Computed values

crystal; symmetry; measured; method; remark; computed band gap [eV]
Ca2ZnO3; C2/c; -; HSE06 hybrid DFT; -; 4.30
In1 K1 Te2; I4/mcm, No. 140; -; HSE06 hybrid DFT; -; 1.77
CdZnSi2P4; I-4; -; HSE06 hybrid DFT; -; 2.13
Nb3MnFe8; R3m; -; r2SCAN meta-GGA; -; 0.00
Na3 O6 Sb1 Sr2; Fddd, No. 70; -; HSE06 hybrid DFT; -; 4.03
Cu7 Na1 P16; P1, No. 1; -; DD-r2SCANH with spin-orbit coupling; -; 1.16
Ba3 Dy2 O6; I4/mmm, No. 139; -; HSE06 hybrid DFT; 4f levels left out; 4.07
copper germanium selenide; Cc, No. 9; band gap 0.81 eV (300 K, optical absorption edge); HSE06 hybrid DFT; -; 0.60
Ag1 Cs2 Nb1 Se4; Fddd, No. 70; -; DD-RSH-CAM with spin-orbit coupling; -; 3.55
rocksalt chromium nitride; -; -; r2SCAN meta-GGA; -; 0.29
scandium metaphosphate; P-1, No. 2; -; HSE06 hybrid DFT; -; 7.55
Ruddlesden-Popper Sr2ZrO4; -; -; r2SCAN+rVV10; -; 3.78
Mg1 S4 Y2; Pnma, No. 62; Mg1 S4 Y2 (phase not stated): band gap 2.38 eV (monoclinic); r2SCAN meta-GGA; -; 2.92
Cs2 Se4 Zn1 Zr1; Fddd, No. 70; -; HSE06 hybrid DFT; -; 3.43
Cd1 Se4 Zn3; P-43m, No. 215; Cd1 Se4 Zn3 (alloy, F-43m): band gap 2.46 eV (film, 15 K, photoluminescence); HSE06 hybrid DFT; -; 2.16
LiSAF; P-31c, No. 163; optical gap 10.4 eV (optical absorption edge); HSE06 hybrid DFT; -; 9.84
beryllium carbide; Fm-3m, No. 225; -; r2SCAN meta-GGA; -; 1.53
O8 Rb1 V3; P21/m, No. 11; -; DD-RSH-CAM with spin-orbit coupling; -; 5.06
Ba1 Mg1 O6 Sr1 W1; P4/nmm, No. 129; -; HSE06 hybrid DFT; -; 4.40
Nb1 O8 Sr6; Fm-3m, No. 225; -; HSE06 hybrid DFT; -; 1.32
Ag1 Cu15 N32 P16; I-4, No. 82; -; r2SCANh; -; 3.04
Ge1 In2 Mg1 N4; Pc, No. 7; -; HSE06+D3; -; 2.31
Ga1 Na3 Se3; P21/c, No. 14; -; DD-r2SCANH with spin-orbit coupling; -; 4.07
Nb1 O10 V3; P-4m2, No. 115; -; DD-r2SCANH with spin-orbit coupling; -; 3.08